At the RPBE level, Al4AsP3 (space group P-43m) shows a calculated band-gap energy of 1.40 eV. At the DFT-r2SCAN level, Si3C (space group P-4m2) shows a DOS near E_F (about ±0.4 eV) of 0.089 states/eV per atom. At the WC level, In substituting for Al (InAl) in ZnAl (space group R-3m) (1 of 16 replaced) shows a DOS near E_F (about ±0.4 eV) of 0.319 states/eV per atom. At the DFT-r2SCAN level, a sheet of HfTe2 (space group P-3m1) (1 layer) (remark: doubtful: it includes the strain energy of another functional's geometry) shows an E_f of -0.96 eV per atom. At the DFT-PBEsol level, S substituting for B (SB) (6-fold site) in MnIrB2P2 (space group P1) (1 of 12 replaced) shows a DOS near E_F (about ±0.4 eV) of 0.377 states/eV per atom, a spin polarisation of the electronic states near the Fermi level of -9.63 %, a total spin moment per cell of 6.133 Bohr magnetons and a largest single-site spin moment (m_max) of 2.075 Bohr magnetons. At the DFT-PBE level, a (0 1 0)-oriented surface of Pb2SnS3 (space group P2_1/m) (slab thickness = 6.3 Å) shows a mean nearest-neighbour distance of 2.625 Å, a slab thickness between the outermost nuclei of 4.032 Å and a smallest interatomic separation of 2.427 Å. At the PBE+D3(BJ) level, BiSb3SSe5 (space group Cm) shows a density ρ of 6.321 g cm⁻³, a mean nearest-neighbour distance of 2.658 Å, a unit-cell edge length a of 14.43 Å, a unit-cell edge length b of 3.955 Å, a c-axis length of 9.247 Å and a β (conventional cell) of 94.67 °. According to revPBE+D3(BJ), MgAg (space group R-3m) has a DOS near E_F (about ±0.4 eV) of 0.309 states/eV per atom. According to BLYP, the (10-10) surface of hexagonal diamond Si (space group P63/mmc) (6.6 Å film, hydrogen-capped) has a CBM depth below vacuum of 3.32 eV. At the DFT-r2SCAN level, a (111) film of In (about 10 Å thick, with Mg for the outermost In) shows a calculated band-gap energy of 0.00 eV. According to DFT (LDA), Ti3IrSi4 (space group Pm) has a DOS near E_F (about ±0.4 eV) of 0.551 states/eV per atom, a VRH shear modulus G of 83.03 GPa, a VRH Young's modulus of 215.6 GPa and a ν (Hill average) of 0.298. At the DFT-PBEsol level, a (0 1 0)-oriented surface of ordered Hf0.25Ti0.75N (space group C2/m) (slab thickness = 7.6 Å) shows an E_vac − E_F of 3.16 eV. At the DFT-PBEsol level, a (0 1 0)-oriented surface of CoFe (space group Cmmm) (slab thickness = 16.0 Å) shows a magnetization M of 2.19 μB per atom. At the DFT-PBEsol level, a (0 1 0)-oriented surface of CaV2O6 (space group C2/m) (slab thickness = 7.3 Å) shows a CBM depth below vacuum of 4.41 eV. According to revPBE+D3, a (1 0 0)-oriented surface of ordered GaP0.5As0.5 (space group Pmn2_1) (slab thickness = 7.9 Å) (remark: doubtful: it includes the strain energy of another functional's geometry) has a surface energy of 0.92 J/m2. According to DFT-PBE, the (11-20) surface of Mg4CdS5 (space group R3m) (6.1 Å film) has a mean nearest-neighbour distance of 2.412 Å, a slab thickness between the outermost nuclei of 4.510 Å and a smallest interatomic separation of 2.371 Å. According to DFT-PBEsol, Pt substituting for Ni (site 1 of 3) in PdNi3Si4 (space group Pm) (8.33% Pt) has a DOS near E_F (about ±0.4 eV) of 0.295 states/eV per atom. At the PBE+rVV10L level, a 2D form of WSSe (space group R3m) (3-layer-thick film) shows a calculated direct band gap of 0.738 eV. In experiments on WSSe (alloy, P63/mmc), the optical gap is 1.77 eV (1 layer, micro-photoluminescence peak). According to SevenNet-l3i5 (machine-learned potential), a neutral Ir vacancy defect (VIr) in rutile IrO2 (24-atom host supercell, O-rich regime) has a formation energy E_f of 0.74 eV. At the rev-vdW-DF2 level, a 2D form of ordered Hf0.5Zr0.5SnS4 (space group Pm) (2-layer-thick film) shows a harmonic mean of the directional hole effective masses of 0.424 mₑ. At the TPSS level, SrAuSi3 (space group I4mm) shows a DOS near E_F (about ±0.4 eV) of 0.284 states/eV per atom. At the optB88-vdW level, a neutral Se vacancy defect (VSe) (site 3 of 3) in ordered Sb2S0.5Se1.5Te (space group P1) (pure-element reservoirs, 30-atom supercell) shows a formation energy E_f of 1.50 eV. At the PET-OMat-S (machine-learned potential) level, the (100) surface of Hf2Ag (space group I4/mmm) (6.4 Å film) shows a surface energy of 1.75 J/m2. According to DFT-PBE, Cl substituting for S (ClS) in Hf2S (space group P6_3/mmc) (1 of 8 replaced) has a ΔE_sub of 1.79 eV.